LuPd<sub>2</sub>Sn (Fm-3m) by PBEsol → cell parameter a 6.619 Å; vs experiment: a = 6.64 Å (polycrystal, powder X-ray diffraction)
zinc-blende-type Al<sub>0.75</sub>Sc<sub>0.25</sub>N alloyed with Y at a cation fraction of 12.5%, stress-free, Al<sub>30</sub>Sc<sub>12</sub>Y<sub>6</sub>N<sub>48</sub> SQS supercell, one configuration by LDA (remark: not checked against measurements) → a-axis lattice constant 4.557 Å
TiO<sub>2</sub> in the rutile structure with Zr occupying 1 of the Ti sites in 8 formula units, C2/m phase in a (001) film, misfit strain u<sub>m</sub> = -2%, referred to ideal rutile axes a ≤ b by r2SCAN+rVV10 (remark: not checked against measurements) → a-axis lattice constant 4.533 Å, unit-cell edge length b 4.533 Å, lattice parameter c 3.032 Å, formula-unit volume 31.15 Å3, max. cell-angle deviation from 90° 0.7 deg
Mg and Si co-doped wurtzite GaN (4.17% and 4.17% of cation sites, respectively), stress-free, Ga<sub>44</sub>Mg<sub>2</sub>Si<sub>2</sub>N<sub>48</sub> SQS supercell, one configuration by HSE06 (remark: not checked against measurements) → a-axis lattice constant 3.180 Å, lattice constant c 5.168 Å
the 180° domain wall on (10-10) in wurtzite Al0.917Mg0.056Ta0.028N, the zigzag inversion boundary IDB*, one random arrangement of 216 sites by r2SCAN+rVV10 → unit-cell parameter a in the single-domain state 3.129 Å, single-domain lattice constant c 4.991 Å
rutile TiO2 with 1 Si for Ti in 8 formula units, (001) film at 0% biaxial strain, space group C2/m, the ideal rutile cell's axes a ≤ b by LDA (remark: not checked against measurements) → a-axis lattice constant 4.506 Å, unit-cell edge length b 4.506 Å, lattice parameter c 2.895 Å, formula-unit volume 29.39 Å3, max. cell-angle deviation from 90° 0.1 deg
layered hexagonal (held flat) Al0.75Sc0.25N with Mg on 2.08% of the cation sites and O on 2.08% of the anion sites, stress-free, one quasi-random Al35Sc12MgN47O cell by r2SCAN+rVV10 (remark: not checked against measurements) → a-axis lattice constant 3.397 Å, lattice constant c 4.252 Å
(Zn, O)-codoped rock-salt GaN with 2.08% of the cations replaced by Zn and 2.08% of the anions by O, stress-free, Ga<sub>47</sub>ZnN<sub>47</sub>O SQS supercell, one configuration by r2SCAN+rVV10 (remark: not checked against measurements) → a-axis lattice constant 4.212 Å